DFT results

PBE+D3(BJ)-ATM gives ordered Sc$_{0.5}$In$_{0.5}$N [P4/mmm, no. 123] a calculated minimum direct energy gap of 0.866 eV. r2SCAN gives La$_{2}$ScAlO$_{6}$ [P4/mmm, no. 123] a calculated minimum direct energy gap of 3.308 eV. HSE06@PBE gives SnSiGe2O8 [P-1] a calculated minimum direct energy gap of 3.776 eV. PBE0@PBE gives CSi3O8 [Cmmm] a calculated minimum direct energy gap of 4.892 eV. Measurements on AlGaO3 (alloy, R-3c) find a band gap of 6.45 eV (film, XPS energy-loss onset). r2SCANh gives AlGaO$_{3}$ [R3c, no. 161] a calculated minimum direct energy gap of 5.717 eV. r2SCAN gives ordered Zr$_{1.5}$Ti$_{0.5}$O$_{3}$Te [Pm, no. 6] a calculated minimum direct energy gap of 0.406 eV. r2SCANh predicts that ordered Hf$_{0.5}$Ti$_{0.5}$O$_{2}$ [P2$_{1}$/c, no. 14] ([100] axis strained uniaxially by -1%) has a calculated minimum direct energy gap of 3.473 eV. In experiments on unstrained AlP (zincblende, F-43m), the smallest direct gap is 3.62 eV (298 K). PBEsol0 gives AlP (aluminium phosphide) [P6$_{3}$mc, no. 186] (constrained to the AlAs lattice) a calculated minimum direct energy gap of 3.464 eV.